Computed values

With r²SCAN, we obtain for rhombohedral Cu5Co2 (R-3m) a volume per atom of 11 Å^3/atom.

Calculations on Au2CoSn (P4/mmm) with GGA-PBEsol yield a unit-cell parameter a of 3.515 Å, a unit-cell edge length c of 5.537 Å, a density ρ of 13.87 g/cm3, an avg. NN distance r_NN of 2.690 Å and a minimum nearest-neighbour distance for Au of 2.611 Å.

With r²SCAN, we obtain for rhombohedral In4HgP4S (R3m) an electron band mass of 0.07 m_0.

With GGA-PBEsol, we obtain for Sr2V3O8 (C2/m) a volume per atom of 13 Å^3/atom.

With r²SCAN, we obtain for monoclinic Zn4CuPt (C2/m) a D(E) averaged from about 0.2 eV below to about 0.2 eV above E_F of 0.283 states/eV per atom, a polycrystalline shear modulus in the Voigt-Reuss-Hill approximation of 35.76 GPa, a polycrystalline Young's modulus (Hill) of 98.76 GPa, a Poisson's ratio (Hill) of 0.381, a polycrystalline P-wave velocity of 4.182 km s⁻¹ and a polycrystalline transverse sound velocity of 1.835 km s⁻¹.

With r²SCAN, we obtain for cubic GaCoOsZr (F-43m) (in the unit cell of ZrFeCoGa) a net magnetic moment μ of 0.0 μB/atom.

When MoTe2 (P21/m) is measured, the formation enthalpy is -84 kJ/mol, or -0.2902 eV/atom (powder, 298.15 K, quoted from O'Hare and Hope). Calculations on hexagonal MoTe2 (molybdenum(IV) telluride) (P63mc) with rev-vdW-DF2 yield a formation energy from the elements of -0.1 eV atom⁻¹.

With r²SCAN, we obtain for Ca2InSbO6 (R3) a reciprocal of the direction-averaged inverse hole effective mass of 2.664 m_0, a polycrystalline shear modulus in the Voigt-Reuss-Hill approximation of 68.63 GPa, a polycrystalline Young's modulus (Hill) of 178.3 GPa, a single-crystal elastic constant C11 of 276.7 GPa and a single-crystal elastic constant C12 of 132.8 GPa.